Li4AuCl3 in Pm-3m, no. 221; r²SCAN; mean atomic volume: 17.5 A^3/atom
YAlTe2 in Pm, no. 6; GGA-PBEsol; mean atomic volume: 25.5 A^3/atom
Zr2Ti2Ru in R-3m, no. 166; HSE; mean atomic volume: 18.4 A^3/atom
Rb2LiBi in Cmcm, no. 63, (001) biaxial strain, ε = -1%; DFT-LDA; mean atomic volume: 37.2 A^3/atom
In4AlPAs4 in Imm2; PET-OMAD-S (machine-learned potential); mean atomic volume: 26.5 A^3/atom
ScAlN2 in C2/m, no. 12; PET-OMAD-S (machine-learned potential); mean atomic volume: 11.4 A^3/atom
FeB-type HfSi; PET-MAD-S 1.6 (machine-learned potential); mean atomic volume: 16.9 A^3/atom; vs experiment: volume = 16.97 Å³/atom (diffraction)
OF2 in I4_1/amd, no. 141, at 2 gigapascals; r2SCAN+D3(BJ) (remark: doubtful: two programs disagree under rVV10); mean atomic volume: 13.6 A^3/atom
Cr3Co4Zn in R-3m, no. 166; r²SCAN; mean atomic volume: 11.3 A^3/atom
NaLi3Sr2Se4 in Cm, no. 8; DFT-LDA; mean atomic volume: 23.2 A^3/atom
BaAg2SiSTe3 in Cm, no. 8; HSE; mean atomic volume: 30.7 A^3/atom
zinc-blende InP in F-43m; WC; mean atomic volume: 25.3 A^3/atom; vs experiment: volume = 25.41 Å³/atom (diffraction)
PbSiO3 in Pm-3m, no. 221, (001) biaxial strain, ε = -3%; PET-OMat-S (machine-learned potential); mean atomic volume: 10.3 A^3/atom; vs experiment: unstrained PbSiO3 (P2/c): volume = 14.93 Å³/atom (diffraction)
SnInPSe in P3m1, no. 156; r2SCAN+D3(BJ); mean atomic volume: 27.9 A^3/atom
BaPd2Zn2 in Fmmm; SOGGA11; mean atomic volume: 22.4 A^3/atom
TaPd2Zn in P4/mmm, no. 123; WC; mean atomic volume: 14.9 A^3/atom